Calculated properties

crystal & space group & system & method & remark & result & expt. \\
\hline
LaSc$_{2}$BiO$_{6}$ & R3, #146 & - & HSE06 & - & calculated widest gap near the Fermi level 4.190 eV; calculated gap between filled and empty levels 4.190 eV & - \\
ordered Ge$_{0.4}$Si$_{0.6}$ & C2/m, #12 & As on the Ge site (AsGe) (next to 1 Ge and 3 Si), substituted fraction x = 1/12 & GFN1-xTB (tight binding) & - & calculated widest gap near the Fermi level 0.392 eV; calculated gap between filled and empty levels 0.000 eV & - \\
HfO2 & P42/nmc & neutral Hf interstitial, under +2.25% of biaxial strain in the (001) plane, 24-atom cell & HSE06@PBE & - & calculated widest gap near the Fermi level 3.291 eV; calculated gap between filled and empty levels 1.538 eV & undoped HfO2 (amorphous): band gap = 5.7 eV (electron energy loss spectroscopy) \\
Ba2ZrTiO6 & Fm-3m & - & PBE+U & - & calculated widest gap near the Fermi level 2.566 eV; calculated gap between filled and empty levels 2.566 eV & Ba2ZrTiO6 (alloy, Pm-3m): band gap = 3.3 eV (diffuse reflectance) \\
Li$_{2}$CN$_{2}$ & I4/mmm, #139 & S on the N site (SN), substituted fraction x = 1/18 & LDA & doubtful: the moment doesn't fit the electron count, so bands are partly filled on this k-mesh & calculated widest gap near the Fermi level 3.427 eV; calculated gap between filled and empty levels 0.000 eV & - \\
Zn$_{3}$S$_{2}$Se & Cm, #8 & Cl on the Se site (ClSe) (site 2 of 2), substituted fraction x = 1/6 & LDA & - & calculated widest gap near the Fermi level 1.367 eV; calculated gap between filled and empty levels 0.000 eV & - \\
layered hexagonal AlN & P6$_{3}$/mmc, #194 & - & HSE06 & - & calculated widest gap near the Fermi level 4.518 eV; calculated gap between filled and empty levels 4.518 eV & AlN (2H wurtzite, P63mc): band gap = 6.3 eV (direct) \\
InTe & - & 2D sheet & PBE & - & calculated widest gap near the Fermi level 1.732 eV; calculated gap between filled and empty levels 1.732 eV & - \\
Ga2Al4PAs5 & P3m1 & Si substituting for As (site 5 of 5), 1 in 15 & PBEsol & - & calculated widest gap near the Fermi level 0.747 eV; calculated gap between filled and empty levels 0.000 eV & - \\
ordered W$_{0.5}$Mo$_{0.5}$SeTe & P3m1, #156 & neutral Te on the Se site (TeSe) (site 1 of 4), 48 atoms/cell & r2SCAN & - & calculated widest gap near the Fermi level 0.331 eV; calculated gap between filled and empty levels 0.331 eV & - \\
ZrSiO$_{4}$ & Imm2, #44 & Sb on the Zr site (SbZr), -1.5% biaxial strain in the (110) plane (indexed on the ordered cell), 25% Sb doping & PBE0 & doubtful & calculated widest gap near the Fermi level 2.764 eV & undoped ZrSiO4 (body-centred tetragonal, I41/amd): band gap = 6.5 eV (approximate) \\
ordered MoS$_{0.75}$SeTe$_{0.25}$ & Cm, #8 & neutral Te on the Se site (TeSe) (site 4 of 4), 24 atoms/cell & HSE06@PBE & - & calculated widest gap near the Fermi level 1.051 eV; calculated gap between filled and empty levels 1.051 eV & - \\
HgO & P3221 & under -0.75% of biaxial strain in the (0001) plane & HSE06@PBE & - & calculated widest gap near the Fermi level 2.190 eV; calculated gap between filled and empty levels 2.190 eV & unstrained HgO (Pnma): band gap = 2.19 eV (photoconductivity) \\
SeS & C2, #5 & neutral S on the Se site (SSe) (site 1 of 2), 24 atoms/cell & PBE0@PBE & - & calculated widest gap near the Fermi level 2.353 eV; calculated gap between filled and empty levels 2.353 eV & - \\
Hf$_{2}$ZrSe$_{6}$ & P-3m1, #164 & - & HSE06@PBE & - & calculated widest gap near the Fermi level 0.927 eV; calculated gap between filled and empty levels 0.927 eV & - \\
GeAsSe & - & neutral Ge monovacancy (VGe) (site 1 of 2) in a sheet, 24 atoms/cell & HSE06@PBE & - & calculated widest gap near the Fermi level 1.423 eV; calculated gap between filled and empty levels 1.423 eV & - \\
CaPbF4 & R-3m & In substituting for Pb, under -1% of biaxial strain in the (0001) plane ({111} on the underlying cubic axes), 1 in 4 & PBEsol & - & calculated widest gap near the Fermi level 2.557 eV; calculated gap between filled and empty levels 0.206 eV & - \\
InGa2N3 & P3m1 & neutral In vacancy (site 1 of 2), 36-atom cell & B3LYP & doubtful: the moment doesn't fit the electron count, so bands are partly filled on this k-mesh & calculated widest gap near the Fermi level 0.417 eV; calculated gap between filled and empty levels 0.000 eV; net spin moment of the cell 2 μB; largest spin moment on one atom 0.572 μB & - \\
AgAl5S8 & F-43m & - & PBE & - & calculated widest gap near the Fermi level 1.310 eV; calculated gap between filled and empty levels 1.310 eV & - \\
ordered Ge$_{1.5}$Si$_{1.5}$N$_{4}$ & Pm, #6 & - & PBE+D3(BJ) & - & calculated widest gap near the Fermi level 3.721 eV; calculated gap between filled and empty levels 3.721 eV & - \\
B$_{2}$S$_{2}$Te & I4$_{1}$md, #109 & Sn on the B site (SnB), substituted fraction x = 1/12 & PBE+D3(BJ) & doubtful: the moment doesn't fit the electron count, so bands are partly filled on this k-mesh & calculated widest gap near the Fermi level 0.771 eV; calculated gap between filled and empty levels 0.000 eV & - \\
Ga$_{5}$AlAs$_{6}$ & R3, #146 & - & PBE+D3 & - & calculated widest gap near the Fermi level 0.564 eV; calculated gap between filled and empty levels 0.564 eV & - \\
ordered Cd$_{0.75}$Zn$_{0.25}$S & P-43m, #215 & Al on the Zn site (AlZn), substituted fraction x = 1/4 & mBJ & - & calculated widest gap near the Fermi level 2.635 eV; calculated gap between filled and empty levels 0.000 eV & - \\
MgZn$_{2}$O$_{3}$ & I-4m2, #119 & Al on the Mg site (AlMg), 1-in-5 doping, with -2.4% equibiaxial strain parallel to (001) & PBE & - & calculated widest gap near the Fermi level 1.325 eV; calculated gap between filled and empty levels 0.000 eV & MgZn2O3 (alloy, P63mc): band gap = 3.99 eV (film, optical transmission) \\